PBEsol run on tetragonal BaHgAsH [P4/nmm, no. 129] (remark: doubtful) finished: lattice constant c = 8.428 Å
HSE06 run on hexagonal Zr₄C₂SSe [P6̄m2, no. 187] finished: density of states within about 0.2 eV of the Fermi level = 0.175 states/eV per atom, shear modulus (Hill average) = 121.4 GPa, Young's modulus (Hill average) = 294.3 GPa, elastic constant C11 = 307.1 GPa, elastic constant C12 = 87.71 GPa, elastic constant C13 = 103.4 GPa
PET-OMat-S (machine-learned potential) run on CsKLiBi [R3m] finished: lowest optical phonon at the zone centre (negative if imaginary) = 48.22 cm⁻¹
r²SCAN run on trigonal AlB₇P₈ [P3m1, no. 156] finished: density = 2.864 g/cm³, mean distance to the nearest neighbour = 1.994 Å, lattice constant a = 6.565 Å, lattice constant c = 5.444 Å, mean distance from B to its 4 nearest neighbours = 1.996 Å, mean distance from Al to its 4 nearest neighbours = 2.215 Å
rev-vdW-DF2 run on orthorhombic Li₄AuNI₂ [Immm, no. 71] (remark: without LO-TO splitting) finished: highest zone-center phonon frequency = 643 cm⁻¹
PBEsol run on Mg2Cu3P [R-3m], on the lattice of Mg2Cu3As (remark: without LO-TO splitting) finished: highest zone-center phonon frequency = 281 cm⁻¹
SOGGA11 run on V₂CSn MAX phase [P6₃/mmc, no. 194] finished: lowest optical phonon at the zone centre (negative if imaginary) = 65.59 cm⁻¹
HSE06 run on tetragonal CaLa₂SnN [P4/mmm, no. 123] (remark: without LO-TO splitting) finished: highest zone-center phonon frequency = 302 cm⁻¹
r²SCAN run on rhombohedral PdCo₃Si₄ [R3, no. 146] finished: density = 7.212 g/cm³, mean distance to the nearest neighbour = 2.329 Å, lattice constant a = 6.325 Å, lattice constant c = 7.886 Å, mean distance from the Pd site to its 13 nearest neighbours = 2.600 Å
DSH run on brownmillerite Sr₂In₂O₅ [Ima2, no. 46], uniaxial [100] strain of -1.6% finished: calculated smallest direct gap = 3.654 eV
r²SCAN run on orthorhombic InGa₆As₅Sb₂ [Imm2, no. 44], -2% biaxial strain parallel to (001) finished: lattice constant a = 4.060 Å, lattice constant b = 4.068 Å, lattice constant c = 41.76 Å, density = 5.543 g/cm³, mean distance to the nearest neighbour = 2.501 Å, shortest distance from As to its first shell of neighbours = 2.460 Å
PBEsol run on trigonal SnGeSi₄ [P3m1, no. 156] finished: volume = 22.6 Å³ per atom
r²SCAN run on MgCd3SeTe3 [Cm] finished: mean distance from Cd to its 4 nearest neighbours = 2.790 Å
vdW-DF-cx run on tetragonal V₄GaGe [P4/mmm, no. 123] finished: density of states within about 0.2 eV of the Fermi level = 0.781 states/eV per atom
PET-OMat-S (machine-learned potential) run on chalcopyrite ZnSnP₂ [I4̄2d, no. 122], pressure: 1 GPa finished: volume = 22.9 Å³ per atom
HISS run on tetragonal NaTbO₂ [I4₁/amd, no. 141] finished: calculated band gap = 5.93 eV
r²SCAN run on cubic TaRh₂In [Fm3̄m, no. 225] finished: lowest optical phonon at the zone centre (negative if imaginary) = 78.23 cm⁻¹
r²SCAN run on 4H-SiC, +4.5% shear deformation between [0001] and [11̄00] (remark: without LO-TO splitting) finished: highest zone-center phonon frequency = 928 cm⁻¹ [experimental value: unstrained SiC (3C (zinc blende), F-43m): highest zone-centre phonon 797.5 cm⁻¹ (292 K, FTIR reflectance)]
rev-vdW-DF2 run on monoclinic CdZn₃Se₂STe [Cm, no. 8] finished: mean electron effective mass = 0.08 electron masses
r²SCAN run on orthorhombic Ti₃Zn₂Al [Cmmm, no. 65] finished: lowest optical phonon at the zone centre (negative if imaginary) = 130.5 cm⁻¹
PBEsol run on rhombohedral V₂PdN [R3m, no. 160] finished: density of states within about 0.2 eV of the Fermi level = 0.666 states/eV per atom, mean Fermi velocity = 3.105 10⁵ m/s, shear modulus (Hill average) = 103.5 GPa, Young's modulus (Hill average) = 271.0 GPa, elastic constant C11 = 396.6 GPa, elastic constant C12 = 133.5 GPa
PET-OMat-S (machine-learned potential) run on trigonal YZr₃Al₈ [P3m1, no. 156] finished: volume = 18.4 Å³ per atom
r²SCAN run on monoclinic Au₂CdSnS₃Te [Cm, no. 8] finished: lattice constant a = 8.621 Å, lattice constant b = 8.225 Å, lattice constant c = 7.355 Å, density = 6.623 g/cm³, mean distance to the nearest neighbour = 2.442 Å, β of the conventional cell = 125.3 °
PBEsol run on Zr3In [P63/mmc], on the lattice of Ti3In finished: resistivity from phonons at 300 K (in the basal plane) = 63.19 μΩ cm, resistivity from phonons at 300 K (along c) = 31.44 μΩ cm, electron-phonon coupling constant λ = 0.433, electrons' mean free path at 300 K = 6.389 nm
r²SCAN run on trigonal In₄Bi [P3̄m1, no. 164], uniaxial [11̄00] strain of +1.6% finished: mean transverse strain = -0.635 %
rVV10 run on triclinic AsF₄ [P1, no. 1], pressure: 4.5 GPa finished: lowest optical phonon at the zone centre (negative if imaginary) = 64.80 cm⁻¹
r2SCAN+rVV10+SOC run on SrGe4Se2S3 [Immm] (remark: doubtful) finished: mean electron effective mass = 0.13 electron masses
PBEsol run on GaAl2N3 [P-3m1] finished: calculated band gap = 2.82 eV [experimental value: GaAl2N3 (alloy, P63mc): band gap 4.87 eV (film, optical transmittance and reflectance)]
MACE-MPA-0 (machine-learned potential) run on tetragonal Ba₂In₂O₅ [P4/mmm, no. 123] finished: bulk modulus = 94 GPa
optPBE-vdW run on CaCo2SiGe [I4mm] finished: volume = 15.8 Å³ per atom
SevenNet-0 (machine-learned potential) run on monoclinic ZnAl₂SeS₃ [Cm, no. 8] finished: formation energy = -0.97 eV per atom
PBEsol run on PbFCl-type SrFI (remark: without LO-TO splitting) finished: highest zone-center phonon frequency = 289 cm⁻¹